At the DFT-PBEsol level, In2GaAl3N6 [Cm] shows a minimum distance from N to its nearest neighbors of 1.887 Å and a longest N bond length in the first coordination shell of 2.167 Å.
At the DFT-r2SCAN level, W4S3Se5 [P3m1] (ordered, space group P3m1, 25% unlike pairs) (remark: doubtful: it includes the strain energy of another functional's geometry) shows a formation enthalpy of -0.7 eV atom⁻¹.
At the DFT-r2SCAN level, NaZnSb [P4/nmm] shows a near-Fermi-level density of states (DOS, window half-width ≈ 0.2 eV) of 0.068 states/eV per atom.
At the DFT-r2SCAN level, Sn2ZrTiO6 [Pmm2] (remark: doubtful) shows a mh* (harmonic average over directions) of 0.522 mₑ.
At the PET-OMAD-S (machine-learned potential) level, AlAs ((110) biaxial strain, ε = -4.5%) shows an energy relative to the unstrained structure of 41.17 meV atom⁻¹ and a mean in-plane normal stress in the tension-positive convention of -6.514 GPa.
According to HSE06@PBE, AlBNP [P-6m2] has a calculated minimum vertical band gap of 0.785 eV.
In experiments on HfO2 (phase not stated), the formation enthalpy is -1118 kJ/mol (298 K). At the DFT-r2SCAN level, HfO2 [P42/nmc] (remark: doubtful: it includes the strain energy of another functional's geometry) shows a formation enthalpy of -3.9 eV atom⁻¹.
In the lab, Mn5O8 (C2/m) shows an ordered moment of 3.8 μB (for Mn, 9 K, neutron powder diffraction). According to DFT-PBEsol, Mn5O8 [C2/m] (remark: doubtful: this method may have relaxed the cell to another structure than the given one) has a maximum local spin moment of 3.919 μ_B.